Computed values

Crystal & Space group & Case & Method & Remark & Result & measured \\
\hline
ordered CuIn₀.₅Al₀.₅Te₂ & #82 & - & DFT-r2SCAN & - & ε∞ (r2SCAN) 9.87 & - \\
V₃PN & #63 & - & DFT-r2SCAN & - & ΔEf -1.05 eV/atom & - \\
TlCu7In8S16 & P1 & no spin & r2SCANh & - & ΔEf -0.64 eV/atom & - \\
PbMg₇Hg₄Zn₄S₁₆ & #82 & - & r2SCANh & - & magnetic moment per atom 0.00 μB per atom & - \\
ZrSi₂O₆ & #15 & Fᵢ & the study of a defect (r2SCAN, against HSE06's band edges) & - & energy of formation of the defect with the Fermi energy at the gap centre, in the growth limit that favours it 1.07 eV; E_f(F_i) at EF = E_VBM + Eg/2 with μ_F at its elemental value -1.67 eV & - \\
Nb₃W₂Mo₄ & #139 & slab: large & DFT-r2SCAN & +1.00 eV on another face & r²SCAN adsorption energy of C 0.50 eV & - \\
LaRh₆Sb₄ & #187 & (101̄0) face & DFT-r2SCAN & - & surface energy per unit area 1.16 J/m2 & - \\
PaAg₂ & #191 & (112̄0) face & r2SCAN+rVV10 & - & WF 4.08 eV & - \\
Ag₃InGa₂Se₆ & #82 & Clᵢ & the study of a defect in DD-RSH-CAM (with r2SCAN+rVV10's lattice and size correction) & - & DD-RSH-CAM donor ionization energy 0.72 eV; defect acceptor level above the VBM (DD-RSH-CAM) 1.05 eV; DD-RSH-CAM depth of the defect's deepest level from the nearer band edge 0.72 eV & - \\
CsCl-type YCu & - & (211) face & r2SCAN+rVV10 & - & surface energy per unit area 1.44 J/m2 & - \\
Zr₂PtAl₃ & #194 & - & DFT-r2SCAN & - & magnetic moment per atom 0.00 μB per atom & - \\
Cu₂MnSiTe₄ & #121 & - & r2SCAN+rVV10 & - & maximum magnetic moment on an individual atom 4.34 Bohr magnetons; magnetization 0.00 T; energy gain of the FM state over the most stable alternative spin configuration -9 meV per magnetic atom & - \\
PbTb2Te4 & Pnma & - & r2SCAN+rVV10 & - & crystallographic density Dx 7.20 g/cm^3; E_compound − E_competing phases 37 meV atom⁻¹ & - \\
CaMn₂Sb₂ & #164 & - & DFT-HSE06 & - & calculated smallest direct band-gap energy Eg,dir 1.95 eV & - \\
In5P3Te3 & Pc & - & r2SCAN+rVV10 & - & ΔEf -0.37 eV/atom & - \\
Ba₂Pd₇ & #166 & (0001) face & DFT-r2SCAN & - & r²SCAN adsorption energy of H -0.83 eV; r²SCAN adsorption energy of O 0.33 eV; r²SCAN adsorption energy difference ΔE_H* − ΔE_O* -1.17 eV & - \\
Bi₈Al₁₆PoSe₃₁ & #1 & - & HSEsol & - & calculated Eg 2.79 eV & - \\
Gd₂O₂Te (gadolinium oxytelluride) & #139 & - & DFT-r2SCAN & - & elongation ratio of the Wulff shape 1; flatness of the minimum-surface-energy crystal shape 1.39; area fraction of the dominant facet family in the Wulff shape 45 %; weighted surface energy of the Wulff shape 0.814 J/m2; 5 nm particle formation energy -3.055 eV/atom; sphericity of the Wulff shape 0.90 & - \\
quaternary Heusler MnCoRhSn & F-43m & - & DFT-r2SCAN & - & average vacancy-set energy 1.01 eV & - \\
Pd₃P₂S₈ (palladium thiophosphate) & #164 & - & r2SCAN+rVV10 & - & atomic volume 22.8 A^3/atom & volume = 22.54 Å³/atom (diffraction) \\
Sr2Mg(BO3)2 & C2/m & - & DFT-r2SCAN & - & crystallographic density Dx 4.23 g/cm^3; E_compound − E_competing phases -27 meV atom⁻¹; E_coh 6.21 eV/atom & - \\
SrAu₁₀Zn₂ & #69 & (111) face & DFT-r2SCAN & - & surface energy per unit area 0.86 J/m2 & - \\
ErPd₃Zn₂ & #194 & - & DFT-r2SCAN & - & crystallographic density Dx 10.27 g/cm^3; E_compound − E_competing phases 5 meV atom⁻¹; D(EF) 0.46 per eV per atom & - \\
CaCu9Si2 & I41/amd & (312) surface & DFT-r2SCAN & - & surface energy per unit area 1.48 J/m2 & - \\